Calculated properties

19H-SiC; Tersoff (force field); volume 9.8 Å³ per atom [measured: volume 10.34 Å³/atom (diffraction)]
tetragonal La3Ni2B2N3 [I4/mmm, No. 139], biaxially strained by -2.4% in the (001) plane; DFT (LDA); volume 13.2 Å³ per atom [measured: unstrained La3Ni2B2N3 (I4/mmm): volume 14.30 Å³/atom (diffraction)]
tetragonal Fe4Co3Pd [P4/mmm, No. 123], ordered, space group P4/mmm, 33% unlike pairs; MACE-MPA-0 (machine-learned potential); volume 12.3 Å³ per atom
tetragonal WNi [P4/mmm, No. 123], biaxially strained by -1.6% in the (001) plane; DFT-PBEsol; volume 12.8 Å³ per atom
monoclinic In2GaAlN4 [Cm, No. 8], uniaxial [100] strain of +1%; DFT-PBE; volume 13.5 Å³ per atom
β-P4S5; PET-OMAD-S+D3(BJ) (machine-learned potential); volume 19.6 Å³ per atom [measured: volume 23.20 Å³/atom (diffraction)]
monoclinic ZrPtCo2Si4 [Pm, No. 6], under 8 GPa; DFT-PBE; volume 13.5 Å³ per atom
orthorhombic Tl2ClI [Amm2, No. 38], uniaxial [100] strain of -3%; DFT (LDA); volume 31.3 Å³ per atom
Ti5Te4 [I4/m]; PET-OMat-S (machine-learned potential); volume 21.8 Å³ per atom [measured: volume 21.65 Å³/atom (diffraction)]
rhombohedral MoSn3S8 [R-3m, No. 166]; PET-MAD-S 1.6 (machine-learned potential); volume 23.6 Å³ per atom
Ru5Cu2Al7 [P4/mmm], +1.6% biaxial strain in the (001) plane; DFT-PBEsol; volume 13.4 Å³ per atom
monoclinic Pd3NiGe2Si2 [Pm, No. 6], uniaxial [100] strain of +0.75%; DFT-PBE; volume 15.2 Å³ per atom